First-principles data

palmierite-type Ba$_{3}$V$_{2}$O$_{8}$, -1.5% biaxial strain in the (0001) plane
functional: r2SCAN+SOC
volume per atom: 15.6 Å³ per atom
measured: unstrained Ba3V2O8 (R-3m): volume = 15.79 Å³/atom (diffraction)

CdAl$_{4}$P$_{4}$Se [R3m, rhombohedral]
functional: r2SCAN+D3(BJ)
E$_{f}$: -0.70 eV/atom

Ga$_{2}$Al$_{2}$PSb$_{2}$As [C2, monoclinic]
functional: PBEsol
directionally averaged hole effective mass (harmonic mean): 0.206 m_e
arithmetic mean of the Voigt and Reuss shear moduli: 36.51 GPa
E$_{Hill}$: 92.04 GPa
highest Γ-point phonon frequency of the simulation cell: 400.9 cm⁻¹
energy of mixing ΔE$_{mix}$ (reference states: Ga$_{2}$Al$_{2}$PAs$_{3}$ and Ga$_{2}$Al$_{2}$PSb$_{3}$, both in space group Fmm2): 4.283 meV/atom
Poisson's ratio (Voigt–Reuss–Hill average): 0.260

BiSbIn$_{2}$O$_{6}$ [Pmn2$_{1}$, orthorhombic]
functional: HSE06
volume per atom: 13.6 Å³ per atom